First-principles data

Crystal & Symmetry & Case & measured & Theory & Remark & Result \\
\hline
ordered NbSe$_{0.5}$S$_{0.5}$ & Cm & - & - & PBEsol & - & mean atomic volume 16.3 Å3/atom \\
RuSe$_{4}$ & C2/m & - & - & PBEsol & - & density of states within about 0.2 eV of the Fermi energy 0.301 states/eV per atom \\
MgKCl$_{3}$ & R$\bar{3}$ & - & - & r²SCAN & - & mean atomic volume 26.6 Å3/atom \\
CoCrRhSe$_{4}$ & Cm & spins parallel & - & LDA & - & magnetic moment 0.33 Bohr magnetons per atom \\
Mg$_{2}$ZrCu & P4/mmm & - & - & LAK & - & computed E$_{gap}$ 0.00 eV \\
Sn$_{2}$H$_{2}$Cl$_{4}$ & P2$_{1}$/c & +2% biaxial strain in the (001) plane & - & r2SCAN+rVV10 & - & cell length a 7.684 Å; lattice constant b 6.305 Å; lattice constant c 8.618 Å; D$_{calc}$ 3.171 g cm⁻³; mean NN distance 2.023 Å; distance from chlorine to the closest atom in its first coordination shell 2.334 Å \\
AgCuIn$_{2}$ & P$\bar{6}$m2 & on the lattice of PdCuIn2 & - & HISS & - & density of states within about 0.2 eV of the Fermi energy 0.226 states/eV per atom; Fermi-surface average of v$_{F}$ 12.72 10⁵ m/s \\
WIrO4 & Cmmm & +0.5% biaxial strain in the (100) plane & - & r²SCAN & - & mean atomic volume 11.2 Å3/atom \\
LaNiSb & P63/mmc & - & - & rMS-RPBEl & - & formation enthalpy -0.90 eV atom⁻¹ \\
C16H8Br2N2O2 & P21/c & - & C16H8Br2N2O2 (P21/c): optical gap = 1.71 eV (film, 20 nm, UV-vis absorption) & HSE06+D3 & - & computed direct gap E$_{g}$,dir 1.652 eV \\
SrLi$_{2}$Au$_{2}$Al$_{2}$ & R$\bar{3}$m & - & - & r²SCAN & - & mean atomic volume 21.1 Å3/atom \\
Cu$_{2}$MoCl$_{6}$ & R$\bar{3}$ & +1.5% biaxial strain in the (0001) plane & - & LDA & - & magnetic moment 0.22 Bohr magnetons per atom \\
Ba$_{4}$AsI$_{5}$ & Immm & - & - & SOGGA & - & Debye characteristic temperature from elastic data 132.2 K \\
Ca$_{3}$In$_{2}$O$_{6}$ & I4/mmm & - & - & PBEsol & - & hole eff. mass (directional harmonic avg.) 0.924 m_0; median of the optical transition energies 6.880 eV \\
bismuth oxyfluoride (BiOF) & P3m1 & - & BiOF (zavaritskite, P4/nmm): refractive index = 2.213 (at 589 nm) & r2SCAN+D3(BJ) & - & strong-absorption onset (α = 10 μm⁻¹) 2.883 eV; spectral reflectance at 589 nm 17.05 %; RI at 589 nm 2.407; extinction coefficient k at 589 nm 0.000; RI at 193 nm 1.386; extinction coefficient k at 193 nm 1.389 \\
ScMn$_{3}$Cu$_{12}$ & P4/mmm & - & - & MACE-MPA-0 (machine-learned potential) & not the ground state & G$_{Hill}$ 41.46 GPa; Hill-averaged Young's modulus 111.5 GPa; C$_{11}$ 150.7 GPa; C$_{12}$ 99.17 GPa; C$_{13}$ 108.4 GPa; C$_{33}$ 139.0 GPa \\
MgSbSe$_{2}$I & C2/m & - & - & PBEsol & - & hole eff. mass (directional harmonic avg.) 0.946 m_0 \\
C$_{6}$H$_{6}$Ga$_{2}$F$_{2}$O$_{4}$ & P$\bar{1}$ & - & - & r2SCAN+D3(BJ) & - & electron effective mass 1.29 m_0 \\
Ir$_{8}$Ni & I4/mmm & at 5 GPa & - & r²SCAN & - & computed E$_{gap}$ 0.00 eV \\
tetragonal MnRh$_{2}$Sb & - & - & - & optB88-vdW & - & mean atomic volume 15.8 Å3/atom \\
MgCoIrSn & F$\bar{4}$3m & on the lattice of MgRuIrSn & - & r²SCAN & - & mean NN distance 2.724 Å; mean bond length between the Co site and its 8 nearest neighbours 2.724 Å \\
IrPb$_{2}$ & Fm$\bar{3}$m & - & - & LAK & - & mean atomic volume 25.9 Å3/atom \\
Zn2PbSe4 & I-42m & - & - & PBEsol & - & Poisson's ratio ν$_{H}$ in the Hill approximation 0.264; isotropic aggregate V$_{P}$ 2.949 km/s; isotropic aggregate V$_{S}$ 1.670 km/s; Debye characteristic temperature from elastic data 188.7 K \\
stibnite Sb2S3 & Pnma & +0.75% uniaxial strain along [001] & - & r2SCAN+D3(BJ) & - & electron effective mass 0.42 m_0 \\
Sr2ZrO2Se2 & I4/mmm & - & - & PBEsol & - & computed E$_{gap}$ 1.68 eV \\
ordered Hf$_{0.5}$Ti$_{0.5}$SnS$_{4}$ & C2/m & - & - & PET-OMAD-S (machine-learned potential) & - & G$_{Hill}$ 25.59 GPa; Hill-averaged Young's modulus 63.29 GPa; Poisson's ratio ν$_{H}$ in the Hill approximation 0.236; isotropic aggregate V$_{P}$ 4.031 km/s; isotropic aggregate V$_{S}$ 2.369 km/s; Debye characteristic temperature from elastic data 279.6 K \\
Cu$_{3}$Ag$_{3}$Sn$_{2}$Bi$_{2}$ & Pm & - & - & r²SCAN & - & D$_{calc}$ 9.630 g cm⁻³; mean NN distance 2.722 Å; cell length a 5.462 Å; lattice constant b 4.324 Å; lattice constant c 8.651 Å; interaxial angle β in the conventional cell 99.22 degrees \\
PdSn & P6/mmm & - & - & SCAN+rVV10 & doubtful: it includes the strain energy of another functional's geometry & formation enthalpy -0.40 eV atom⁻¹ \\
MnCu4Hg5 & P4/mmm & +2.4% biaxial strain in the (001) plane, other dimensions held & - & MACE-MPA-0 (machine-learned potential) & - & elastic strain energy 10.07 meV/atom; mean in-plane stress (negative in compression) 3.640 GPa \\
Ta$_{3}$B$_{2}$ & P4/mbm & - & - & PET-OMat-S (machine-learned potential) & - & B$_{0}$ 263 GPa \\
molybdenum diarsenide (MoAs$_{2}$) & Cmc2$_{1}$ & at 3 GPa & MoAs2 (C2/m) at ambient pressure: band gap = 0 eV (a metal, no gap) & rMS-RPBEl & - & computed E$_{gap}$ 0.00 eV \\
WMo2S6 & P-6m2 & - & - & rev-vdW-DF2 & - & formation enthalpy -1.01 eV atom⁻¹ \\